DFT results

Tersoff (force field) run on wurtzite gallium(III) arsenide [P6_3mc, no. 186], (0001) in-plane biaxial strain of +1.5% finished: mean atomic volume = 23.0 A^3/atom [measured: unstrained GaAs (F-43m): volume = 22.59 Å³/atom (diffraction)]
PET-OMat-S (machine-learned potential) run on pentlandite nonacobalt octasulfide, under uniaxial strain of -2% in the [001] direction finished: mean atomic volume = 13.9 A^3/atom [measured: unstrained Co9S8 (Fm-3m): volume = 14.39 Å³/atom (diffraction)]
EAM (force field) run on Ag4CuAl5 [P-6m2], -1.5% uniaxial strain along [0001] (remark: doubtful: it relaxed to a cell whose proportions differ from the given one's by over 8%) finished: mean atomic volume = 16.2 A^3/atom
LDA+U run on ordered Sn0.5Si0.5O2 [P6_3, no. 173] finished: mean atomic volume = 17.7 A^3/atom